First-principles data

We ran hybrid DFT (HSE06) on BaPbSn2O6 in R32 and found that its mean atomic volume is 13.8 Å³ per atom.
When Ba2Ag2TiSe4S in Cm is calculated with DFT (PBEsol), the mean atomic volume is 24.3 Å³ per atom.
When Ba2AcLaO4I2 in Pm (Amm2 order with 76% unlike pairs) is calculated with DFT (r2SCAN), the mean atomic volume is 27.1 Å³ per atom.
We ran vdW-DF3-opt1 on Kr in Fm-3m and found that its mean atomic volume is 42.1 Å³ per atom.
We ran r2SCAN+D4 on 1T-SiTe2 in P-3m1 (-1.2% uniaxial strain along [1-100]) and found that its mean atomic volume is 28.0 Å³ per atom.
When C14H8S6 in P21/c (at 1 GPa) is calculated with HSE06+D3(BJ) (remark: doubtful: the cell isn't fully relaxed), the mean atomic volume is 11.9 Å³ per atom. Experiment gives C14H8S6 (P21/c) at ambient pressure a volume of 13.42 Å³/atom (298 K, diffraction).
When Pb2Ta2O7 in C2/m is calculated with hybrid DFT (HSE06), the mean atomic volume is 18.2 Å³ per atom.
We ran HSE06+D3(BJ) on ZrVS2Se2 in P-6m2 and found that its mean atomic volume is 20.0 Å³ per atom.